First-principles data

Zr3Se2S4 (No. 2), +1% biaxial strain parallel to (001) by PBE+D3(BJ) (remark: doubtful) -> CBM effective mass 0.55 m_0
ordered Mg0.25Cd0.75Se (No. 156) by revPBE -> mean atomic volume 30.5 A^3/atom
α-Zr (No. 194) by GGA-PBEsol -> mean atomic volume 22.4 A^3/atom [measured: volume 23.28 Å³/atom (diffraction)]
W2Mo2S7Se (Pm) by PBE+D3(BJ) -> mh* (harmonic average over directions) 0.719 m_0
SnSiGe2 (I-42d) by PET-MAD-S 1.6 (machine-learned potential) -> lowest optical phonon frequency at Γ (imaginary shown as negative) 72.29 cm-1
YInGa2O6 (No. 164), under biaxial strain of +3% in the (0001) plane, other dimensions fixed by PET-OMAD-S (machine-learned potential) -> total energy per atom referenced to zero strain 23.68 meV per atom, average of the two in-plane principal stresses (tension taken as positive) 9.888 GPa
Zn3InAlO6 (R3m) by LDA -> heat of formation -2.07 eV atom⁻¹
HfSiO4 (No. 69), uniaxial strain ∥ [010]: -0.8% by r²SCAN -> CBM effective mass 0.75 m_0
GaAl2Sb2As (No. 156) by PET-OMat-S (machine-learned potential) -> arithmetic mean of the Voigt and Reuss shear moduli 29.64 GPa, Hill-averaged Young's modulus 74.35 GPa, C11 93.24 GPa, C12 31.27 GPa, C13 24.69 GPa, C33 106.5 GPa
rock-salt AgF (No. 225) by r²SCAN (remark: without LO-TO splitting) -> ω_max(Γ) 197 cm-1 [measured: zone-centre TO phonon 176 cm⁻¹ (low temperature)]
BaCl2 (P-62m) by GGA-PBEsol (remark: without LO-TO splitting) -> ω_max(Γ) 220 cm-1
Ag2CuSn (No. 156), P = 7.5 GPa by r²SCAN -> density of states within about 0.2 eV of the Fermi energy 0.316 states/eV per atom
RuCu (No. 65) by PET-OMat-S (machine-learned potential) -> lowest optical phonon frequency at Γ (imaginary shown as negative) -90.61 cm-1
Ni (No. 139) by GGA-PBEsol -> magnetic moment 0.59 Bohr magnetons per atom [measured: Ni (fcc, Fm-3m): saturation moment per atom 0.6 μB]
PtTa4C4Sn (No. 156), P = 1.5 GPa by GGA-PBEsol -> mean atomic volume 15.4 A^3/atom
ordered Ge0.5Si0.5O2 (No. 4), P = 8 GPa by GGA-PBEsol -> mean atomic volume 12.5 A^3/atom
MoCu (No. 129), in the unit cell of TiCu by LDA (VWN) -> density of states within about 0.2 eV of the Fermi energy 0.684 states/eV per atom, average band velocity magnitude at EF 3.803 10⁵ m/s
CsInMo2O8 (No. 164) by GGA-PBEsol -> heat of formation -2.05 eV atom⁻¹
ordered W0.5Mo0.5O3 (No. 74), -0.5% biaxial strain parallel to (100) by PBE0@PBE -> computed band-gap energy 2.39 eV
TaTi3Si8 (No. 25) by LDA -> density of states within about 0.4 eV of the Fermi energy 0.337 states/eV per atom
SrAg4CTe (No. 160) by GGA-PBE -> density of states within about 0.2 eV of the Fermi energy 0.261 states/eV per atom
MoTeO6 (Pmn21) by LAK (remark: doubtful) -> density of states within about 0.4 eV of the Fermi energy 0.140 states/eV per atom
MgZrAgTl (No. 216) by GGA-PBE -> lowest optical phonon frequency at Γ (imaginary shown as negative) 85.61 cm-1
K5RbS6 (No. 38), -4.5% biaxial strain parallel to (100) by PET-MAD-S 1.6 (machine-learned potential) -> mean atomic volume 29.7 A^3/atom